Calculated properties

formula; symmetry; case; expt.; theory; remark; result
cadmium ferrite (CdFe2O4); -; -; CdFe2O4 (alloy, Fd-3m): smallest direct gap = 2.1 eV (film, 130 nm, optical absorption); vdW-DF-cx; -; calculated smallest valence-to-conduction band separation at the same k-point 0.49 eV
CdI2-type cobalt dibromide; -; -; -; HSEsol; -; ion-clamped dielectric constant 3.89
monoclinic Cu6Sn5; -; -; -; revPBE+D3; -; "elastic tensor component C33 156 GPa; elastic tensor component C44 38.6 GPa; elastic tensor component C66 47.1 GPa"
cubic ruthenium diselenide; -; -; optical gap = 1.0 eV (298 K); rev-vdW-DF2; -; calculated E_gap 0.19 eV
orthorhombic thallium tetrathiophosphate; Pnma; -; band gap = 2.0 eV (from S K emission and absorption edges, error 0.2 eV, X-ray emission and absorption); vdW-DF2; -; calculated smallest valence-to-conduction band separation at the same k-point 2.15 eV
orthorhombic bismuth selenoiodide; Pnma; -; formation enthalpy = -102.4 kJ/mol, or -0.3538 eV/atom (powder, 298 K, EMF with an ionic-liquid electrolyte); vdW-DF3-opt2; -; E_f -0.42 eV/atom
cubic LaTi2Al20; Fd-3m; -; -; HSEsol; -; Debye temp. 594 K
rocksalt europium(II) selenide; Fm-3m; -; ordered moment = 6.96 μB (NaCl type, for Eu, extrapolated to 0 K); HSEsol; -; spin moment of europium 6.90 μ_B
perovskite rubidium manganese trifluoride; -; -; -; hybrid DFT (HSE06); in its own antiferromagnetic order; magnetic moment per atom 0.00 μ_B/atom
tetragonal LaOCl; P4/nmm; -; -; vdW-DF3-opt2; -; calculated E_gap 3.93 eV
cubic lanthanum(III) oxide; -; -; volume = 18.62 Å³/atom (diffraction); vdW-DF3-opt2; -; mean atomic volume 18.2 Å³/atom
orthorhombic Pb3(B3O7)(NO3); Pnma; r²SCAN-relaxed geometry; -; B3LYP; -; calculated E_gap 4.82 eV
Ni2HfGa; Fm-3m; -; -; rVV10; -; E_f -0.52 eV/atom
Ca3Cr2Si3O12 garnet; -; -; -; DFT (r2SCAN); -; calculated smallest valence-to-conduction band separation at the same k-point 3.36 eV
monoclinic K3SmAs2S8; C2/c; -; band gap = 2.2 eV (UV/vis/NIR spectroscopy); r2SCANh; 4f levels left out; calculated E_gap 2.79 eV
monoclinic K3Nb2AsSe11; Cc; at the r2SCAN+rVV10 geometry; -; an optimally tuned hybrid with spin-orbit coupling; -; calculated smallest valence-to-conduction band separation at the same k-point 2.22 eV
calcite-type vanadium borate; -; -; a = 4.573, c = 14.32 Å (diffraction); vdW-DF2; -; "a-axis lattice constant 4.705 Å; lattice constant c 14.895 Å"
monoclinic zirconium oxide; -; -; smallest direct gap = 5.3 eV (monoclinic, electron energy loss spectroscopy); LAK; -; calculated smallest valence-to-conduction band separation at the same k-point 4.32 eV
Co2Al5; P63/mmc; -; a = 7.656, c = 7.593 Å (D8_11); revPBE; -; "a-axis lattice constant 7.716 Å; lattice constant c 7.629 Å"
monoclinic Tl2SnS3; C2/m; -; band gap = 1.44 eV (monoclinic); DFT (LDA); -; calculated smallest valence-to-conduction band separation at the same k-point 0.40 eV
monoclinic Li2MoO3(TeO3); P2_1/c; r²SCAN-relaxed geometry; -; hybrid DFT (HSE06); -; calculated E_gap 4.26 eV
FeB-type titanium monoboride; -; -; a = 6.14, b = 3.06, c = 4.57 Å (polycrystal, Debye-Scherrer X-ray powder diffraction, on the paper's own axes); rVV10; -; "a-axis lattice constant 6.123 Å; lattice constant b 3.054 Å; lattice constant c 4.576 Å"
cubic Laves phase ZrCo2; -; -; -; LAK; -; magnetic moment per atom 0.80 μ_B/atom
CdP4; P21/c; -; optical gap = 1.0 eV (monoclinic, polycrystal, 300 K, optical absorption edge); optB88-vdW; -; calculated E_gap 0.44 eV